{"formula": "Co4GeSi3", "sg": "Pm", "xc": "DFT (PBEsol)", "calculated band gap E_g [eV]": 0.00}
{"formula": "KMgAs", "sg": "P4/nmm", "xc": "GW (G0W0@PBE)", "calculated band gap E_g [eV]": 1.63}
{"formula": "ScGe2TaS6", "sg": "Fm-3m", "xc": "DFT (PBE)", "calculated band gap E_g [eV]": 0.00}
{"formula": "InBN2", "sg": "R3m", "xc": "HSE06@PBE", "calculated band gap E_g [eV]": 1.90}
{"formula": "InAl2P2As", "sg": "Imm2", "xc": "DFT (PBE)", "calculated band gap E_g [eV]": 1.39}
{"formula": "2H-GaP", "xc": "GW (G0W0@LDA)", "calculated band gap E_g [eV]": 1.96, "measured": "GaP (wurtzite, P63mc): band gap 2.13 eV (nanostructure, 4 K)"}
{"formula": "Zr2S3Se", "case": "sheet", "xc": "r2SCAN+SOC", "calculated band gap E_g [eV]": 1.18}
{"formula": "AgCuO4", "sg": "Amm2", "xc": "r2SCAN meta-GGA", "calculated band gap E_g [eV]": 0.00}
{"formula": "SnGeC2", "sg": "Cm", "case": "+0.5% biaxial strain in the (001) plane", "xc": "r2SCAN meta-GGA", "calculated band gap E_g [eV]": 2.11}
{"formula": "Mo4SSeTe6", "case": "sheet", "xc": "HSE03", "calculated band gap E_g [eV]": 0.00}
{"formula": "TaWS4", "sg": "P-6m2", "xc": "LDA (VWN)", "calculated band gap E_g [eV]": 0.00}
{"formula": "Ni3Cu3Al2", "sg": "P-4m2", "xc": "r2SCAN meta-GGA", "calculated band gap E_g [eV]": 0.00}
{"formula": "InAlO3", "sg": "P63/mmc", "xc": "PBE0@PBE", "calculated band gap E_g [eV]": 4.71}
{"formula": "Hf3TiSe8", "sg": "P-4m2", "xc": "AM05", "remark": "doubtful: the gap is so narrow that the bands may be crossed or inverted", "calculated band gap E_g [eV]": 0.03}
{"formula": "Y2ScNbO7", "sg": "Cm", "case": "+1.2% biaxial strain in the (010) plane", "xc": "DFT-LDA", "calculated band gap E_g [eV]": 4.03}
{"formula": "HfZrSn2Se8", "case": "two-dimensional structure, -1.2% uniaxial strain along a shortest lattice vector", "xc": "HSE06 hybrid DFT", "remark": "doubtful: the step to a band edge, which was taken from another method's bands, may not hold here", "calculated band gap E_g [eV]": 0.00}
{"formula": "HgZnSSe", "sg": "P3m1", "xc": "HSE06 hybrid DFT", "calculated band gap E_g [eV]": 0.85}
{"formula": "AgAlOSe", "sg": "R3m", "xc": "optB88-vdW+U", "calculated band gap E_g [eV]": 0.00}
{"formula": "SnSc2Se4", "case": "two-dimensional structure", "xc": "DFT (PBEsol)", "calculated band gap E_g [eV]": 0.35}
{"formula": "Nb2Mo2CN3", "sg": "P2/m", "case": "+2% uniaxial strain along [010], other dimensions held", "xc": "DFT (PBEsol)", "calculated band gap E_g [eV]": 0.00}
{"formula": "FeCoF4", "sg": "Cmmm", "case": "-2.4% uniaxial strain along [010], other dimensions held", "xc": "vdW-DF-C09", "calculated band gap E_g [eV]": 0.00}
{"formula": "Rb2PdCl4", "sg": "P4/mmm", "xc": "PBE0", "calculated band gap E_g [eV]": 3.92}
{"formula": "Hf3ZrO8", "sg": "Pmm2", "case": "on the lattice of Hf3GeO8", "xc": "HSE06@PBE", "calculated band gap E_g [eV]": 6.39}
{"formula": "B3 ZnO", "xc": "GW (G0W0@PBE)", "calculated band gap E_g [eV]": 1.97, "measured": "band gap 3.27 eV (zinc blende)"}